Within HSE12s, orthorhombic PdNi$_3$Si$_4$ in Amm2 ((100) plane strained biaxially by -1%) is found to have an average DOS within approximately ±0.2 eV of the Fermi level of 0.201 states/eV per atom. CsCd4As3 in P4/mmm was studied in PBEsol, where its modulus of rigidity (Hill average) equals 16.78 GPa, its polycrystalline Young's modulus (Hill) equals 42.48 GPa, its C$_{11}$ equals 75.80 GPa, its C$_{12}$ equals 15.63 GPa and its C$_{13}$ equals 16.39 GPa. orthorhombic GaAlBAs$_3$ in Imm2 was studied in PBEsol, where its lowest zone-center optical phonon frequency (negative if imaginary) equals 74.82 cm⁻¹. Y2Ag4Ga3Si in Amm2 was studied in MACE-MPA-0 (machine-learned potential), where its E$_{form}$ equals -0.39 eV per atom. Within rev-vdW-DF2, tetragonal Cd$_2$PAt in I-42d (remark: doubtful: it includes the strain energy of another functional's geometry) is found to have an E$_{form}$ of -0.27 eV per atom. gray tin (Sn) ([110] axis strained uniaxially by -2%) was studied in r2SCAN, where its cell volume per atom equals 35.1 Å³ per atom. When unstrained Sn (Fd-3m) is measured, the volume is 34.19 Å³/atom (diffraction). cubic LaNbO$_4$ in F-43m was studied in DD-r²SCANH, where its calculated minimum direct band gap equals 8.544 eV. As measured, LaNbO4 (C2/c) has an optical gap of 4.35 eV (from a fit that allows for excitons, at an unstated temperature, by diffuse reflectance, on a powder). Ni5Al3 in Cmmm (+2% biaxial strain in the (100) plane, other dimensions held) was studied in LDA, where its calculated E$_{gap}$ equals 0.00 eV. trigonal TiTa$_2$CN$_2$ in P-3m1 was studied in HSEsol, where its lowest zone-center optical phonon frequency (negative if imaginary) equals 123.5 cm⁻¹. triclinic ordered MgAgGaSe$_{1.5}$S$_{1.5}$ in P1 was studied in HSE06, where its highest zone-center phonon frequency of the computed cell equals 389.3 cm⁻¹ and its mixing energy relative to MgAgGaSe$_3$ and MgAgGaS$_3$ in the Cm structure equals 5.085 meV per atom. Within HSE06+D3(BJ), dehydroxylated pyrophyllite (Al2Si4O11) in P-1 (+1.5% uniaxial strain along [010], other dimensions held) is found to have a calculated E$_{gap}$ of 6.14 eV. tetragonal Fe$_2$CuPt in P4/mmm was studied in PBEsol+DMFT, where its largest long-lived d-shell local moment in the paramagnetic state equals 2.527 μ_B and its maximum equal-time d-shell moment equals 2.757 μ_B. Within HSE06, Pb2Cd3STe4 in R3m is found to have an E$_{form}$ of -0.47 eV per atom. hexagonal Mg$_3$Ir$_2$RhGa$_3$ in P-62m was studied in r²SCAN+SOC, where its average DOS within approximately ±0.2 eV of the Fermi level equals 0.366 states/eV per atom. hcp Ti ([1-100] axis strained uniaxially by -1.6%) was studied in HSE06, where its calculated E$_{gap}$ equals 0.00 eV. In the lab, unstrained Ti (P63/mmc) shows a band gap of 0 eV (a metal, no gap). trigonal CV$_2$ in P-3m1 ([0001] axis strained uniaxially by +1%) was studied in PET-OMat-S (machine-learned potential), where its cell volume per atom equals 11.0 Å³ per atom. Experiment gives unstrained CV2 (Pbcn) a volume of 10.99 Å³/atom (diffraction).